First-principles data

MgIrGa (I4mm) (ε_biax = -1% in the (001) plane) was studied in PBEsol, where its calculated Eg equals 0.00 eV.

K2AlO2F (P-3m1) (lattice fixed to that of K2RhO2F) was studied in BEEF-vdW, where its calculated Eg equals 2.96 eV.

SrCa3Sn2O8 (Pm) was studied in HSE06, where its calculated Eg equals 4.46 eV.

Within CAM-B3LYP+SOC, PtN2O2 (R-3m) is found to have a calculated Eg of 6.65 eV.

Within HSE06, LaGe2 (I41/amd) (on the lattice of LaSi2) is found to have a calculated Eg of 0.00 eV. Measurements on unstrained LaGe2 (ThSi2 type (tI12), I41/amd) find a band gap of 0 eV (a metal, no gap).

Within LDA+SOC, CdIr2Ge2 (I4/mmm) is found to have a calculated Eg of 0.00 eV.

Within HSE12s, Mo3Ag (P2/m) is found to have a calculated Eg of 0.00 eV.

Within r2SCAN+SOC, HfAu4 (I4/m) (+1% uniaxial strain along [001]) is found to have a calculated Eg of 0.00 eV.

Within DD-RSH-CAM, Mg4TaNbN6 (Cm) (at 2.5 GPa) is found to have a calculated Eg of 3.29 eV.

Within OFR2, TaSi (Pnma) (uniaxial [001] strain of +1%) is found to have a calculated Eg of 0.00 eV.

Within HSE06, CaMnRhP2 (I-4m2) (uniaxial [100] strain of +0.5%) is found to have a calculated Eg of 0.00 eV.

Within HSE12s+SOC, dihafnium sulfide (Hf2S) (P63/mmc) is found to have a calculated Eg of 0.00 eV.

Within LDA, Pb5Se4Te (C2/m) (uniaxial [001] strain of +0.75%) (remark: doubtful: the gap is so narrow that the bands may be crossed or inverted) is found to have a calculated Eg of 0.08 eV.

Within PBEsol, Mg3Zn2S5 (C2/m) is found to have a calculated Eg of 1.14 eV.

InGaPSb (P3m1) (+4.5% shear strain between [0001] and [1-100]) was studied in HSE06, where its calculated Eg equals 0.53 eV.

Within HSE06, GaAl2N3 (Imm2) (at 3 GPa) is found to have a calculated Eg of 4.55 eV. Experimentally, GaAl2N3 (alloy, P63mc) has a band gap of 4.87 eV (film, optical transmittance and reflectance).